DFT results

Crystal & Space group & System & Method & Remark & Result & experiment \\
\hline
monoclinic Cu$_{2}$MnF$_{8}$ & P2$_{1}$/c & - & PBE+U & - & net magnetization 0.46 μB per atom & - \\
trigonal In$_{5}$BN$_{6}$ & P31m & - & DFT (r2SCAN) & - & volume 13.5 Å3/atom & - \\
monoclinic cobalt monogermanide & - & - & DFT-PBEsol & - & a 11.53 Å; b-axis length 3.722 Å; c-axis lattice parameter 4.874 Å; mass density 8.475 g/cm^3; avg. NN distance r$_{NN}$ 2.371 Å; conventional-cell β 99.60 deg & a = 11.65, b = 3.807, c = 4.945 Å (on the paper's own axes), density 8.24 g/cm³ (Ni3Sn4 type, pycnometric) \\
rhombohedral SnSi$_{9}$ & R3m & in the GeSi$_{9}$ lattice & DFT-PBE & - & avg. NN distance r$_{NN}$ 2.345 Å; Sn-site bond length averaged over the 4 nearest neighbours 2.502 Å & - \\
trigonal HgCd$_{3}$S$_{2}$Te$_{2}$ & P3m1 & - & Stillinger-Weber (force field) & - & volume 29.1 Å3/atom & - \\
monoclinic Na$_{2}$H$_{3}$CO$_{4}$F & P2$_{1}$/m & under biaxial strain of -1% in the (010) plane & DFT (r2SCAN) & - & calculated E$_{g}$ 5.96 eV & - \\
hexagonal lanthanum chloride & - & under biaxial strain of -1.6% in the (0001) plane & DFT (LDA) & - & volume 24.3 Å3/atom & - \\
tetragonal RbN$_{2}$ & I4/mmm & - & PET-OMAD-S (machine-learned potential) & - & volume 21.7 Å3/atom & - \\
Zr3Ge3N8 & R-3m & - & PET-OMAD-S (machine-learned potential) & - & formation energy from the elements -0.75 eV/atom & - \\
TaVNb$_{2}$S$_{8}$ & - & two-dimensional structure & DFT-PBEsol & - & DOS within ~0.2 eV of E$_{F}$ 0.584 states/eV per atom; largest atomic spin magnetic moment 0.981 Bohr magnetons & - \\
GeBiSbTe4 & - & sheet & hybrid DFT (HSE06) & doubtful & ionisation energy 5.39 eV & - \\
tetragonal ruthenium monosilicide (RuSi) & P4/nmm & - & DFT-PBEsol & - & DOS within ~0.2 eV of E$_{F}$ 0.501 states/eV per atom; Fermi-surface average of v$_{F}$ 3.784 10⁵ m/s & - \\
B2 MgAg & Pm-3m & pressure: 16 GPa & PBE+D3 & - & volume 15.4 Å3/atom & MgAg (Pm-3m) at ambient pressure: volume 16.85 Å³/atom (diffraction) \\
half-Heusler ScPtSb & F-43m & - & r²SCANh & - & calculated E$_{g}$ 1.13 eV & - \\
tetragonal HfZr$_{3}$O$_{8}$ & P-4m2 & uniaxial strain ε = +2% along [110] & DFT-PBEsol & - & strain-induced change in total energy 5.643 meV atom⁻¹; stress along the uniaxial loading direction (positive for tension) 8.503 GPa & - \\
GeSb2Se4 & I-4m2 & at 2 GPa & DFT (LDA) & - & volume 24.1 Å3/atom & - \\
spinel MgRh$_{2}$O$_{4}$ & - & -3% strain along [001], no Poisson relaxation & DFT-PBEsol & - & strain-induced change in total energy 7.743 meV atom⁻¹; stress along the uniaxial loading direction (positive for tension) -6.963 GPa & - \\
orthorhombic Ni$_{3}$Cu$_{3}$Sn$_{2}$ & Pmm2 & +4.5% [010]/[001] shear strain & DFT-PBE & - & DOS within ~0.2 eV of E$_{F}$ 0.537 states/eV per atom; strain-induced change in total energy 3.347 meV atom⁻¹; shear stress σ$_{s}$ 1.781 GPa & - \\
ZrNbN2 & P-6 & - & SevenNet-l3i5 (machine-learned potential) & - & volume 12.4 Å3/atom & - \\
W3MoS8 & Imm2 & +4.5% shear strain between [001] and [010] & PBE+D3(BJ) & - & strain-induced change in total energy 2.199 meV atom⁻¹; shear stress σ$_{s}$ 0.821 GPa & - \\
monoclinic Ga$_{5}$P$_{3}$AsSb & Cm & - & B3LYP & - & calculated minimum direct band gap 0.825 eV & - \\
rhombohedral Li$_{2}$Ca$_{4}$HgCd & R-3m & - & PET-MAD-S 1.6 (machine-learned potential) & - & wavenumber of the lowest-lying optical phonon at the Brillouin zone centre (negative if imaginary) 48.48 cm^-1 & - \\
monoclinic Pt$_{2}$IrNiSi$_{4}$ & Pm & - & DFT (r2SCAN) & - & calculated E$_{g}$ 0.00 eV & - \\
hexagonal Ni$_{2}$SSe & P-6m2 & - & DFT-PBE & - & C$_{33}$ 179.8 GPa; C$_{44}$ 3.60 GPa & - \\
orthorhombic TlAsI$_{4}$ & Cmmm & in the TlSbI$_{4}$ lattice & DFT-PBEsol & without LO-TO splitting & highest Γ-point phonon frequency 162 cm^-1 & - \\
RuNiAg & Fmm2 & on the lattice of RuNiCu & DFT-PBE & - & avg. NN distance r$_{NN}$ 2.439 Å; Ag-site bond length averaged over the 14 nearest neighbours 2.751 Å & - \\
monoclinic Cu$_{3}$ZnV$_{8}$O$_{16}$ & C2 & - & DFT (r2SCAN) & - & calculated lowest unoccupied minus highest occupied band energy on the Brillouin-zone sampling grid (can exceed the band gap, 0 if smaller than 0.1 eV) 0.00 eV & - \\
MnFe & P4/mmm & - & MEAM (force field) & without LO-TO splitting & highest Γ-point phonon frequency 209 cm^-1 & - \\
trigonal Zn$_{2}$SSe & P3m1 & - & DFT-PBE & - & wavenumber of the lowest-lying optical phonon at the Brillouin zone centre (negative if imaginary) 44.12 cm^-1 & - \\
orthorhombic NaLaZr$_{2}$O$_{6}$ & Pmma & under biaxial strain of +1.2% in the (010) plane & DFT-PBE & - & calculated minimum direct band gap 3.614 eV & - \\
CsI & Fm-3m & - & DFT-PBEsol & - & volume 55.9 Å3/atom & CsI (Pm-3m): volume 47.62 Å³/atom (diffraction) \\
trigonal Pt$_{2}$HgTe$_{3}$ & P-3m1 & under biaxial strain of -2% in the (0001) plane & DFT (r2SCAN) & - & strain perpendicular to the (0001) plane 2.198 % & - \\